Calculated properties

211 MAX phase V2AlC by r2SCAN -> resistivity at 300 K 19.3 μΩ cm [measured: resistivity 80 μΩ cm (polycrystal, 295 K, four-probe)]
WGeTi (I4mm) by PBEsol -> resistivity at 300 K 41.7 μΩ cm
rock-salt LaSb, (001) in-plane biaxial strain of -1% by PBEsol (remark: doubtful) -> resistivity at 300 K 34.9 μΩ cm
fcc Al, (111) biaxial strain, ε_∥ = +1.6%, ε_⊥ = 0 by r2SCAN -> resistivity at 300 K 2.4 μΩ cm [measured: unstrained Al (Fm-3m): resistivity 2.65 μΩ cm (bulk metal)]
Be (P63/mmc), +2.4% uniaxial strain along [0001], other dimensions held by PBEsol (remark: doubtful) -> resistivity at 300 K 3.9 μΩ cm [measured: unstrained Be (α hcp, P63/mmc): resistivity 4 μΩ cm (293 K)]
CrB-type CaSi (Cmcm), under 2 GPa by PBEsol -> resistivity at 300 K 30.1 μΩ cm [measured: CaSi (CrB type, Cmcm) at ambient pressure: resistivity 61.8 μΩ cm (300 K, four-point van der Pauw)]
3R-CaSi2, uniaxial strain ∥ [1-100]: -1.2% by PBEsol -> resistivity at 300 K 33.3 μΩ cm [measured: unstrained CaSi2 (3-layer polytype, R-3m): resistivity 33.2 μΩ cm (polycrystal, 273 K)]
Nb2AlC MAX phase (P63/mmc), at 6 GPa by r2SCAN -> resistivity at 300 K 13.9 μΩ cm [measured: Nb2AlC (P63/mmc) at ambient pressure: resistivity 39 μΩ cm (295 K)]
PdRuGe (F-43m) by PBEsol -> resistivity at 300 K 10.8 μΩ cm
B1 ScS, uniaxial strain ∥ [001]: +2.4% by r2SCAN (remark: doubtful) -> resistivity at 300 K 54.7 μΩ cm [measured: unstrained ScS (Fm-3m): resistivity 20 μΩ cm (300 K)]
HfC (Fm-3m), in the unit cell of TaC by r2SCAN -> resistivity at 300 K 9.0 μΩ cm [measured: unstrained HfC (rock salt, Fm-3m): resistivity 45 μΩ cm]
HfTiC (R3m) by PBEsol -> resistivity at 300 K 25.7 μΩ cm
HfTiN2 (P-6m2) by PBEsol -> resistivity at 300 K 18.0 μΩ cm
LaSi2Ge2 (P-3m1), in the unit cell of LaAl2Ge2 by PBEsol -> resistivity at 300 K 51.8 μΩ cm
RuO2 (P4_2/mnm), uniaxial strain ∥ [001]: +0.5% by PBEsol -> resistivity at 300 K 37.8 μΩ cm [measured: unstrained RuO2 (rutile, P42/mnm): resistivity 35 μΩ cm (single crystal, 295 K)]
TaTiCo6 (P-6m2) by PBEsol -> resistivity at 300 K 19.0 μΩ cm